DFT results

* orthorhombic PaZrN2 (space group Pnma): r²SCAN average volume per atom 13.8 A^3/atom
* PbAc2MnO6 (space group P21/c): HSE average volume per atom 14.8 A^3/atom
* monoclinic K2LiVCl6 (space group C2/m): r2SCAN+U+rVV10 average volume per atom 23.9 A^3/atom
* alpha-iron sesquioxide (space group R-3c): r2SCANh average volume per atom 10.0 A^3/atom [lab value: volume = 10.09 Å³/atom (diffraction)]
* orthorhombic ScAuAl (space group Pnma), spin-restricted: r²SCAN average volume per atom 18.5 A^3/atom
* SrLu2ZnO5 (space group Immm): HSEsol average volume per atom 12.6 A^3/atom
* orthorhombic Rb2Tl5Mn2F11 (space group Amm2): r²SCAN average volume per atom 19.1 A^3/atom
* orthorhombic MnFe2SiN4 (space group P2221): r²SCAN average volume per atom 10.7 A^3/atom
* tetragonal Rb2AgF6 (space group I4/mmm): r²SCAN average volume per atom 17.6 A^3/atom
* CuMnF6 (space group P-1): r2SCAN+U average volume per atom 11.4 A^3/atom
* trigonal YbAl2Ge2 (space group P-3m1): r²SCAN average volume per atom 20.8 A^3/atom [lab value: volume = 21.38 Å³/atom (293 K, diffraction)]
* monoclinic Al2O2ClF (space group P21): r2SCAN+rVV10 average volume per atom 17.6 A^3/atom
* monoclinic MgGa2O(BO3)2 (space group C2): HSE average volume per atom 12.4 A^3/atom
* cubic nickel(II) hexacyanoplatinate(IV) (space group Fm-3m): r²SCAN average volume per atom 20.1 A^3/atom
* CsLiBi2S4 (space group Cmcm): GGA-PBE average volume per atom 27.0 A^3/atom
* orthorhombic lithium indium disulfide (space group Pna21): GGA-PBE average volume per atom 23.4 A^3/atom [lab value: volume = 22.43 Å³/atom (diffraction)]